Calculated properties

r²SCAN run on Cr4Co8Al3Ge (R-3m, #166) finished: volume per atom = 11.4 Å³ per atom
r²SCAN run on LaCoAg (C2/m, #12) finished: volume per atom = 21.8 Å³ per atom
r²SCAN run on YCo2GeP (I4mm, #107) finished: volume per atom = 14.7 Å³ per atom
r²SCAN run on Hf3Zr6N (Cmc21) finished: volume per atom = 21.2 Å³ per atom
r2SCAN+rVV10 run on Tl3SmSb2Se6 (C2/m, #12) finished: volume per atom = 28.7 Å³ per atom
r²SCAN run on CaMgB2O5 (P21/c) finished: volume per atom = 10.2 Å³ per atom; vs experimental value: volume 10.21 Å³/atom (diffraction)
r2SCAN+rVV10 run on BaCaFeSe3 (Cmcm, #63) finished: volume per atom = 26.9 Å³ per atom
r2SCAN+U+rVV10 run on Tl2InVCl6 (P-1, #2) finished: volume per atom = 27.6 Å³ per atom
r2SCAN+rVV10 run on RbGaSnTe3 (Cmcm, #63) finished: volume per atom = 34.8 Å³ per atom
r2SCAN+U+rVV10 run on CsCrGe2Cl8 (P-3, #147) finished: volume per atom = 26.6 Å³ per atom
r2SCAN+U run on CaCuMg6O8 (P4/mmm, #123) finished: volume per atom = 9.9 Å³ per atom
r²SCAN run on Sc4Ni2RhGa (R-3m) finished: volume per atom = 16.7 Å³ per atom
r²SCAN run on SrPdCu2 (Pmmn, #59) finished: volume per atom = 20.1 Å³ per atom
r²SCAN run on BaCu3Si2 (C2/m, #12) finished: volume per atom = 18.9 Å³ per atom
r²SCAN run on Tl2Pt5S6 (P21/c, #14) finished: volume per atom = 21.0 Å³ per atom
r²SCAN run on Hg2Pt3SnS6 (P-3m1) finished: volume per atom = 20.6 Å³ per atom
r²SCAN run on ZrTiMn4 (C2/m, #12) finished: volume per atom = 15.4 Å³ per atom
r²SCAN run on NaCeS2 (R-3m, #166) finished: volume per atom = 24.9 Å³ per atom
r²SCAN run on Pd8Si2P (C2/m, #12) finished: volume per atom = 14.3 Å³ per atom
r²SCAN run on RaFe2P2 (I4/mmm) finished: volume per atom = 20.2 Å³ per atom
r²SCAN run on CaCeCu2Ge2 (P-3m1) finished: volume per atom = 20.2 Å³ per atom
r²SCAN run on Mn3Ni9Ga3Al (Pm-3m, #221) finished: volume per atom = 11.8 Å³ per atom
r2SCAN+U run on Na2PuF6 (Immm) finished: volume per atom = 13.6 Å³ per atom
r2SCAN+rVV10 run on C28H46Ni (P-1) finished: volume per atom = 7.9 Å³ per atom